Computed values

Ca2ZrHfO6 [R3m]
functional: MACE-MPA-0 (machine-learned potential)
volume per atom: 14.4 Å³ per atom

GaSb [I-4m2]
functional: PBEsol
volume per atom: 22.7 Å³ per atom

Al₄ZrTiO₁₀ [No. 38]
functional: r2SCAN
volume per atom: 10.6 Å³ per atom

CaPbZrHfO₆ [No. 160]
functional: r2SCAN
volume per atom: 14.2 Å³ per atom

Ga₂AsSb [No. 156]
functional: PET-MAD-S 1.6 (machine-learned potential)
volume per atom: 25.9 Å³ per atom

silicon dioxide [No. 141]
functional: PET-MAD-S 1.6 (machine-learned potential)
volume per atom: 8.5 Å³ per atom
experiment: SiO2 (P3121): volume 12.62 Å³/atom (diffraction)

rhombohedral Bi [R-3m]
functional: PET-MAD-S 1.6 (machine-learned potential)
volume per atom: 36.8 Å³ per atom
experiment: volume 35.39 Å³/atom (diffraction)

GaAlTe₂ [No. 156]
functional: PBE+D3(BJ)
volume per atom: 30.1 Å³ per atom